When rhombohedral BaSnS2 (R-3m) is calculated with r2SCAN, the mean electron mass is 0.30 electron masses. When ZrGeSiO6 (P2) is calculated with HSE06@PBE, the calculated band gap is 6.4 eV. When monoclinic ordered Sn0.5Ge0.5Te (Cm) ((100) in-plane biaxial strain of -0.5%) is calculated with PBEsol, the volume is 28 Å³ per atom. When MgZn3Se4 (Pm-3m) is calculated with r2SCAN+rVV10 (remark: doubtful), the density of states within about 0.2 eV of the Fermi level is 0.136 states/eV per atom. When monoclinic Ta2O5 (Cm) is calculated with SevenNet-l3i5 (machine-learned potential), the volume is 13 Å³ per atom. Experimentally, Ta2O5 (Pmmm) has a volume of 12.73 Å³/atom (diffraction). We ran PBE on tetragonal ordered AgAl0.5Ga0.5Se2 (I-4) and found that its density is 5.114 g/cm³, its mean distance to the nearest neighbour is 2.492 Å, its lattice constant a is 6.039 Å, its lattice constant c is 11.19 Å and its mean distance from the Se site to its 4 nearest neighbours is 2.557 Å. When B2 WMo (Pm-3m) (started as P4/mmm) is calculated with r2SCAN, the energy of formation is 0.0 eV per atom. We ran PBE on rhombohedral ordered AlAs0.5Sb0.5 (R3m) and found that its energy of formation is -0.3 eV per atom. When trigonal WHf2SiO8 (P3m1) is calculated with rev-vdW-DF2, the density is 3.751 g/cm³, the mean distance to the nearest neighbour is 1.785 Å, the lattice constant a is 5.907 Å, the lattice constant c is 10.21 Å and the mean distance from the Hf site to its first shell of neighbours is 1.945 Å. When rhombohedral ordered In0.5Ga0.5P0.5As0.5 (R3m) ((0001) in-plane biaxial strain of +1%) is calculated with PET-OMat-S (machine-learned potential), the lowest optical phonon at the zone centre (negative if imaginary) is 53.32 cm⁻¹. We ran PBEsol on rhombohedral Ga4Cl7 (R-3m) and found that its hole mass (harmonic mean over directions) is 2.609 m_e. When orthorhombic W2Ta3 (Fmmm) (-3% [100] uniaxial strain, lateral dimensions fixed) is calculated with PBEsol, the density of states within about 0.2 eV of the Fermi level is 0.780 states/eV per atom, the energy relative to the unstrained cell is 19.69 meV/atom and the uniaxial stress, positive in tension is -12.70 GPa. When MnTe (P63/mmc) (-1.5% biaxial strain in the (0001) plane) is calculated with CHGNet 0.3.0 (machine-learned potential), the volume is 23 Å³ per atom. In the lab, unstrained MnTe (Fm-3m) shows a volume of 26.73 Å³/atom (diffraction). When rhombohedral Ti3S2 (R32) is calculated with PET-OMat-S (machine-learned potential), the volume is 17 Å³ per atom. We ran GLLB-SC on monoclinic ordered Ge1.5Si1.5N4 (C2) (remark: doubtful) and found that its hole mass (harmonic mean over directions) is 1.528 m_e. We ran PBE on trigonal ordered MoS1.5Te0.5 (P-3m1) (P3m1 chemical order, 5% hetero-pairs) (remark: doubtful: it includes the strain energy of another functional's geometry) and found that its energy of formation is -0.7 eV per atom.